Calculated properties

r2SCAN meta-GGA run on Au (gold) finished: volume per atom = 17.6 Å^3/atom [experiment: volume = 16.96 Å³/atom (diffraction)]
SevenNet-0 (machine-learned potential) run on Sn3Se2Te [P-3m1], biaxially strained by -0.75% in the (0001) plane finished: volume per atom = 29.2 Å^3/atom
GGA-PBE run on InN (indium(III) nitride), biaxially strained by -3.6% in the (11-20) plane (remark: without LO-TO splitting) finished: highest optical phonon frequency at Γ = 561 cm⁻¹ [experiment: InN (F-43m): highest zone-centre phonon = 457 cm⁻¹ (film, Raman scattering)]
r2SCAN meta-GGA run on Ruddlesden–Popper Ba3Sn2O7 (remark: without LO-TO splitting) finished: highest optical phonon frequency at Γ = 658 cm⁻¹